First-principles data

DFT (PBEsol) predicts that rhenium niobium boride (ReNbB2) (space group Amm2) has a formation energy of -0.53 eV per atom. DFT (r2SCAN) predicts that ordered CuAl0.75Ga0.25Ge (space group I4mm) has a density ρ of 6.177 g/cm^3, a mean nearest-neighbour (NN) spacing of 2.528 Å, a lattice parameter along the a axis of 5.718 Å, a unit cell dimension c of 11.44 Å and an average of the 12 shortest interatomic distances from the Cu site of 2.673 Å. N12 predicts that In2Ga3As3Bi2 (space group R3m) has a formation energy of -0.05 eV per atom. rev-vdW-DF2 predicts that HfSnSe2Te2 (space group C2/m) (remark: without LO-TO splitting) has a highest Γ-point phonon frequency of 189 1/cm. DFT (LDA) predicts that barium gold phosphide (BaAu2P4) (space group Fddd) (remark: doubtful: the gap is so narrow that the bands may be crossed or inverted) has a calculated direct gap E_g,dir of 0.610 eV. r2SCAN+SOC predicts that In3Ga3Sb5P (space group Cm) (remark: doubtful: it includes the strain energy of another functional's geometry) has a ΔE_mix vs. Cm InGaP2 and Cm InGaSb2 of 37.73 meV atom⁻¹. rev-vdW-DF2 gives PtCoO2 (space group R-3m) an average volume per atom of 10.4 Å³/atom. DFT (r2SCAN) predicts that intermetallic MgTaIr2 (space group Pmmm) (remark: without LO-TO splitting) has a highest Γ-point phonon frequency of 354 1/cm. HISS+SOC gives AuPd2Sn (space group I-4m2) a calculated bandgap of 0.00 eV. HSE12 predicts that ordered Cd0.6Hg0.4Te (space group Imm2) has a calculated bandgap of 1.05 eV. DFT (r2SCAN) predicts that intermetallic Rh2ZnAl (space group Fm-3m) (uniaxially strained by +2% along [001], zero transverse strain) has a near-Fermi-level density of states (DOS, window half-width ≈ 0.2 eV) of 0.273 states/eV per atom, a ⟨v_F⟩ of 7.981 10⁵ m/s, an E_strained − E_unstrained of 5.113 meV atom⁻¹ and a uniaxial stress (tension positive) of 6.031 GPa. PET-OMat-S (machine-learned potential) gives BaCN2 (barium carbodiimide) (space group R-3m) (biaxial ε_∥ = -1%, (0001) plane) an E_strained − E_unstrained of 0.845 meV atom⁻¹ and an average in-plane normal stress (+ tensile, − compressive) of -0.704 GPa. DFT (PBEsol) predicts that lutetium indium sulfide (LuInS2) (space group R3m) has a single-crystal elastic constant C13 of 28.58 GPa, a single-crystal elastic constant C33 of 104.4 GPa, a single-crystal elastic constant C44 of 20.48 GPa, a Hill-averaged Poisson ratio of 0.273, a longitudinal sound speed in the polycrystalline material of 3.645 km s⁻¹ and a shear sound speed (polycrystalline) of 2.037 km s⁻¹. DFT (r2SCAN) gives anti-CdCl2-type yttrium hypocarbide (remark: without LO-TO splitting) a highest Γ-point phonon frequency of 401 1/cm. Experimentally, MgLa2TiO6 (P21/c) has a volume of 12.10 Å³/atom (diffraction). r2SCAN+D3(BJ)-ATM gives magnesium lanthanum titanium oxide (MgLa2TiO6) (space group C2/m) an average volume per atom of 12.1 Å³/atom. DFT (r2SCAN) predicts that Sn4AsBr5 (space group C2/m) has an average volume per atom of 34.2 Å³/atom. hybrid DFT (HSE06) gives Na2TlNbO4 (space group I-42m) a calculated direct gap E_g,dir of 4.733 eV. MS1 gives magnesium germanide (MgGe2) (space group R-3m) (using the MgSi2 cell parameters) a near-Fermi-level density of states (DOS, window half-width ≈ 0.2 eV) of 0.285 states/eV per atom and a ⟨v_F⟩ of 7.598 10⁵ m/s. hybrid DFT (HSE06) predicts that rubidium gold iodide (Rb3AuI2) (space group Immm) has a calculated direct gap E_g,dir of 3.919 eV. PET-OMat-S (machine-learned potential) gives ordered Sc0.5Al0.5N (space group C2/m) an average volume per atom of 10.1 Å³/atom. DFT (PBEsol) gives intermetallic TaTi2Ni6Al3 (space group Immm) an incompressibility of 188 GPa. optB86b-vdW predicts that barium cobalt oxide (Ba3CoO6) (space group C2/m) (using the Ba3IrO6 cell parameters) has a near-Fermi-level density of states (DOS, window half-width ≈ 0.2 eV) of 0.746 states/eV per atom, a near-E_F spin polarization of -97.03 % and a maximum local spin moment of 1.490 Bohr magnetons. optPBE-vdW predicts that intermetallic NiCu4 (space group I4/m) has a near-Fermi-level density of states (DOS, window half-width ≈ 0.2 eV) of 0.436 states/eV per atom. Measurements on BN (hexagonal (layered), P63/mmc) find a smallest direct gap of 6.42 eV (film, 300 K, photocurrent excitation spectroscopy). DFT (r2SCAN) gives BN (space group F-43m) (+2.25% shear strain between [110] and [001]) a calculated direct gap E_g,dir of 9.165 eV.